## Sc2CuGeO5 [P3m1, No. 156]
r2SCAN+rVV10 results
E_form: -2.32 eV/atom

## WSn4C5 [P3m1, No. 156]
hybrid DFT (HSE06) results
remark: doubtful: it includes the strain energy of another functional's geometry
E_form: 0.88 eV/atom

## ZrTiO4 [I-4m2, No. 119]
hybrid DFT (HSE06) results
remark: doubtful: it includes the strain energy of another functional's geometry
E_form: -3.42 eV/atom
observed: ZrTiO4 (alloy, Pbcn): formation enthalpy = -2024 kJ/mol (298.15 K, oxide-melt solution calorimetry)

## Ti2CrN3 [I4/mmm, No. 139]
MACE-MPA-0 (machine-learned potential) results
E_form: -1.35 eV/atom

## CrPt2Al [P4/mmm, No. 123]
AM05 results
remark: doubtful: it includes the strain energy of another functional's geometry
E_form: -0.53 eV/atom

## Ir2P3N [P21]
BLYP results
remark: doubtful: it includes the strain energy of another functional's geometry
E_form: -0.21 eV/atom

## RhCoAl2 [Pm-3m]
DFT-PBEsol results
E_form: -0.85 eV/atom

## RuNi3GeSi3 [R3]
DFT-PBEsol results
E_form: -0.53 eV/atom

## WGaP [C2, No. 5]
DFT-PBEsol results
remark: doubtful: it relaxed to a cell whose proportions differ from the given one's by over 8%
E_form: -0.11 eV/atom

## C4H8N2Se4 [C2/m, No. 12]
HSE06+D3(BJ) results
E_form: 0.09 eV/atom

## NiPdAu2In [P3m1, No. 156]
PET-OMat-S (machine-learned potential) results
E_form: -0.08 eV/atom

## CaLa2ZrO6 [R-3, No. 148]
AM05 results
remark: doubtful: it includes the strain energy of another functional's geometry
E_form: -3.30 eV/atom